Computed values

Crystal	Symmetry	System	Method	Remark	Calculated smallest valence-to-conduction band gap at the same k-point [eV]	lab value
tetragonal CsRbClI	P4mm, #99	(001) in-plane biaxial strain of -2.4%	GW (G0W0 from LDA)	-	6.324	-
rhombohedral Pb2ZrTiO6	R3m, #160	-	revPBE	-	2.711	-
trigonal HfSnS2Se2	P3m1, #156	-3.6% (0001) biaxial strain, out-of-plane dimension fixed	PBE+D3(BJ)	doubtful: the gap is so narrow that the bands may be crossed or inverted	0.950	-
P-AuBr	-	+1.6% (001) biaxial strain, out-of-plane dimension fixed	PBE0@PBE	-	3.235	-
rhombohedral LiAgF2	R-3m, #166	-	r2SCAN meta-GGA	-	3.637	-
trigonal Ge3Si5	P3m1, #156	-1.5% (0001) biaxial strain, out-of-plane dimension fixed	GGA-PBEsol	-	0.718	-
A-type Y2O3	-	-	GW (G0W0 from PBE)	-	5.714	Y2O3 (Ia-3): band gap = 5.6 eV (approximate value)
hexagonal W3MoTe8	P-6m2, #187	(0001) in-plane biaxial strain of -1.5%	HSE06@PBE	-	1.584	-
alpha-LiAlO2	R-3m, #166	+2% (0001) biaxial strain, out-of-plane dimension fixed	GGA-PBEsol	-	5.675	-
WMoS4	-	two-dimensional structure, uniaxial ΔL/L0 = +1.5% along the in-plane direction orthogonal to a shortest lattice vector	GGA-PBEsol	-	1.759	-
Ag3SbO3	I-43m	-	DFT-LDA	doubtful: the gap is so narrow that the bands may be crossed or inverted	0.017	-
GeSiN2O	Cm	-2.4% biaxial strain in the (001) plane	GGA-PBEsol	-	4.356	-
GaN	-	two-dimensional structure	r2SCAN meta-GGA	-	2.925	-
ilmenite-type NaNbO3	R-3	-	HSE06@PBE	-	6.104	NaNbO3 (Pbcm): smallest direct gap = 4.45 eV (295 K, spectroscopic ellipsometry)
orthorhombic Sc3In2N5	Immm, #71	-	mBJ	-	2.037	-
rhombohedral GaAl4As5	R3m, #160	(11-20) in-plane biaxial strain of +1%	GGA-PBEsol	-	1.087	-
AlBN2	R3m	at 5 GPa	GW (G0W0 from PBE)	-	5.500	-
fluorite TiO2	-	external pressure of 6 GPa	DFT-LDA	-	1.791	TiO2 (anatase, I41/amd) at ambient pressure: smallest direct gap = 3.5 eV
MgPb2O3	-	two-dimensional structure	DFT-LDA	-	2.733	-
hexagonal Sr3SeTe2	P-6m2, #187	-	r2SCAN meta-GGA	-	2.887	-
rhombohedral GaAlN2	R-3m, #166	(0001) in-plane biaxial strain of -1%	PBE0@PBE	-	5.113	-
trigonal Al2InGaO6	P-3m1, #164	+2.25% axial strain in the [0001] direction	GGA-PBE	-	2.978	-
tetragonal SrCu2O2	I41/amd, #141	(001) in-plane biaxial strain of +0.8%	GGA-PBE	-	1.780	SrCu2O2 (I41/amd): band gap = 3.2 eV (p-type)
trigonal AlBiO4	P3121, #152	-	HSE06@PBE	-	2.834	-
spinel MnIn2O4	-	(001) in-plane biaxial strain of +1.5%	GGA-PBE	doubtful: the gap is so narrow that the bands may be crossed or inverted	0.117	-
MgH2O2	-	two-dimensional structure	HSE06 hybrid DFT	-	4.666	-
MnTiO3-II	-	external pressure of 4 GPa	r2SCAN meta-GGA	-	1.606	-
trigonal Ga4TeSe2S	P3m1, #156	-	GW (G0W0 from PBEsol)	-	1.331	-
monoclinic ScYGaN3	Cm, #8	-	PBE0	-	3.519	-
cubic CsPbBr3	Pm-3m, #221	(111) in-plane biaxial strain of -2%	GW (G0W0 from PBE)	-	2.718	-
Ge2SbScSe5	-	sheet, -1% biaxial strain in its plane	HSE06 hybrid DFT	-	0.962	-
AgLaF4	P-6m2	-	HSE06 hybrid DFT	-	4.590	-